Crystal & Symmetry & Case & Method & Remark & Result & measured \\
\hline
TiWO5 & I4mm & - & LDA & doubtful & electron effective mass 0.36 m_e & - \\
Al$_3$AsSb$_2$ & No. 156 & -1.5% strain applied along the [11-20] axis & PET-OMat-S (machine-learned potential) & - & volume 28 Å³/atom & - \\
Se$_4$TiZr & No. 10 & biaxially strained by -1% in the (100) plane & LDA & - & volume 22 Å³/atom & unstrained Se4TiZr (P2/m): volume = 23.13 Å³/atom (diffraction) \\
antiperovskite AlMn$_3$N & - & - & PBE & - & formation energy -0.4 eV/atom & - \\
PtS$_2$Se$_2$V & No. 164 & - & rev-vdW-DF2 & - & formation energy -0.6 eV/atom & - \\
CsInO$_2$ & No. 194 & under 16 GPa pressure & PBE & - & hole mass (harmonic mean over directions) 0.970 m_e & - \\
Mg3CdZn4O8 & Pm & - & vdW-DF2 & - & electron effective mass 0.25 m_e & - \\
Fe$_2$MnNi$_9$ & No. 164 & biaxially strained by +3% in the (0001) plane, cell otherwise fixed & PBEsol & - & calculated band gap 0.0 eV & - \\
Ga$_2$HfMn & No. 65 & using the TiMnGa$_2$ cell parameters & PBE & - & density of states within about 0.2 eV of the Fermi level 0.544 states/eV per atom; spin polarisation near the Fermi level -4.31 %; largest spin moment on one atom 2.209 μB & - \\
C$_2$N$_5$Nb$_6$W & No. 156 & - & AM05 & - & density of states within about 0.4 eV of the Fermi level 0.289 states/eV per atom & - \\
Cd$_3$MgO$_6$Zn$_2$ & No. 157 & -0.5% strain applied along the [11-20] axis & r2SCAN & - & lattice constant c 5.633 Å; density 5.849 g/cm³; mean distance to the nearest neighbour 2.017 Å; shortest distance from O to its first shell of neighbours 1.938 Å; longest distance from O to its first shell of neighbours 2.198 Å; mean transverse strain 0.179 % & - \\
N$_2$NaTa & No. 166 & biaxially strained by +4.5% in the (0001) plane, cell otherwise fixed & PBEsol & - & lowest optical phonon at the zone centre (negative if imaginary) -177.6 cm⁻¹; mean electronic relative permittivity 9.293; long-wavelength refractive index (mean over directions) 3.048 & - \\
CoGe$_2$RuV$_2$ & No. 31 & - & PBEsol & - & formation energy -0.3 eV/atom & - \\
HfO$_4$Sn & No. 82 & - & PBE & - & calculated band gap 3.7 eV & - \\
NbSSe & P-6m2 & +1.5% uniaxial strain along [0001] & LDA & - & volume 19 Å³/atom & - \\
AlCu$_2$InSe$_4$ & No. 164 & - & r2SCANh & - & calculated band gap 1.6 eV & - \\
LaNaPt$_{10}$ & No. 191 & - & PET-OMat-S (machine-learned potential) & - & shear modulus (Hill average) 68.05 GPa; Young's modulus (Hill average) 179.5 GPa; elastic constant C11 225.5 GPa; elastic constant C12 113.2 GPa; elastic constant C13 123.9 GPa; elastic constant C33 345.6 GPa & - \\
K2NaCl3 & I4/mmm & -3% biaxial strain in the (001) plane & PBE+D3(BJ) & - & hole mass (harmonic mean over directions) 1.725 m_e; energy relative to the unstrained cell 10.37 meV/atom; mean in-plane stress, positive in tension -1.992 GPa & - \\
Ge$_3$Ir$_2$Ni$_2$Si & No. 6 & - & PBEsol & - & density 11.11 g/cm³; mean distance to the nearest neighbour 2.370 Å; lattice constant a 5.419 Å; lattice constant b 3.464 Å; lattice constant c 5.954 Å; β of the conventional cell 90.25 ° & - \\
BaS$_3$Sr$_2$ & No. 164 & - & PBEsol & - & formation energy -2.2 eV/atom & - \\
BrNa & No. 225 & using the AgBr cell parameters & MACE-MPA-0 (machine-learned potential) & - & shear modulus (Hill average) 15.18 GPa; Young's modulus (Hill average) 38.96 GPa; elastic constant C11 62.85 GPa; elastic constant C12 13.45 GPa; elastic constant C44 10.84 GPa; Poisson's ratio (Hill average) 0.283 & unstrained BrNa (Fm-3m): shear modulus = 11.6 GPa, Young's modulus = 30 GPa (polycrystal, 298 K); unstrained BrNa (cubic, Fm-3m): Poisson's ratio = 0.26 (293 K, polycrystal average from single-crystal data); unstrained BrNa (rock-salt, Fm-3m): C11 = 38.7 GPa (single crystal, 293 K), C12 = 9.7 GPa (single crystal, 293 K), C44 = 9.7 GPa (single crystal, 293 K) \\
Cr$_2$MoO$_9$ & No. 65 & using the W$_2$MoO$_9$ cell parameters & PBEsol & - & magnetic moment 0.0 μB/atom & - \\
TaNbSeSTe2 & P3m1 & at 4 GPa & r2SCAN+D3(BJ) & - & volume 22 Å³/atom & - \\
Si3P4 & P63 & - & LDA & doubtful: it includes the strain energy of another functional's geometry & formation energy 0.1 eV/atom & - \\
Ca$_4$Co$_4$Si$_3$ & No. 15 & - & PBE & - & largest spin moment on one atom 0.000 μB & - \\
BaSrTi2O6 & P4mm & +3% biaxial strain in the (001) plane & PBEsol & - & lattice constant a 4.047 Å; lattice constant c 7.735 Å; density 5.462 g/cm³; mean distance to the nearest neighbour 2.137 Å; shortest distance from Sr to its first shell of neighbours 2.761 Å; longest distance from Sr to its first shell of neighbours 2.861 Å & - \\
Ge$_2$SeSn$_4$Te$_5$ & No. 156 & biaxially strained by +1.5% in the (0001) plane & PBE & - & lattice constant a 4.434 Å; lattice constant c 21.80 Å; density 5.981 g/cm³; mean distance to the nearest neighbour 2.997 Å; shortest distance from Sn to its first shell of neighbours 2.920 Å; longest distance from Sn to its first shell of neighbours 3.369 Å & - \\
Al$_2$SSe & - & nanosheet, in-plane strain: -2%, biaxial & HSE06@PBE & doubtful & ionization potential 6.6 eV & - \\
Ti3Ta2Nb2N7 & R3m & - & PBE & - & formation energy -1.3 eV/atom & - \\
CN$_2$NbTa$_2$ & No. 187 & - & PET-OMat-S (machine-learned potential) & - & formation energy -0.9 eV/atom & - \\
ReSeTe & No. 186 & - & LDA & doubtful: it includes the strain energy of another functional's geometry & formation energy 0.0 eV/atom & - \\
B$_4$MoTa & No. 47 & - & LDA & - & formation energy -0.5 eV/atom & - \\